{"compound": "alpha-C2Th", "space_group": "C2/c, monoclinic", "method": "rev-vdW-DF2", "cell parameter a [Å]": 6.709, "lattice parameter b [Å]": 4.243, "lattice constant c [Å]": 6.694, "beta [degrees]": 103.87, "measured": "a = 6.691, b = 4.231, c = 6.744 Å (monoclinic C2/c, powder, on the paper's own axes)"}
{"compound": "antifluorite Mg2Sn", "method": "r2SCAN0", "cell parameter a [Å]": 6.735, "measured": "a = 6.765 Å (cubic antifluorite, 300 K, powder X-ray diffraction)"}